Benchmark for iron cordierite Fe2Al4Si5O18

### Density
| source | value | notes |
|---|---|---|
| experiment | 2.77 g/cm³ | sekaninaite, orthorhombic |
| r²SCAN+U | 2.72 g/cm³ | calculated |

### Volume
| source | value | notes |
|---|---|---|
| experiment | 13.56 Å³/atom | 298 K, diffraction |
| r²SCAN+U | 13.66 Å³/atom | calculated |

### Formation energy
| source | value | notes |
|---|---|---|
| experiment | -8471 kJ/mol, or -3.0273 eV/atom | formation enthalpy, ferrocordierite, 298 K |
| r²SCAN+U | -2.992 eV/atom | calculated |